Calculated properties

KBiZr2O6 (Pmm2)
functional: PBE
longest O–X distance (X = first-shell neighbor): 2.375 Å

MnTe (P63/mmc), +2% uniaxial strain along [11-20], other dimensions held
functional: TPSS
remark: not the ground state
density of states N(E) averaged over approximately E<sub>F</sub> ± 0.2 eV: 0.793 states/eV per atom
mean Fermi velocity ⟨v<sub>F</sub>⟩: 3.864 10⁵ m/s
spin polarization around the Fermi energy: -25.78 %
maximum site-projected spin moment: 3.738 Bohr magnetons
measured: MnTe (P63/mmc): ordered moment 4.62 μB (for Mn, at 2 K, by neutron diffraction, on a single crystal)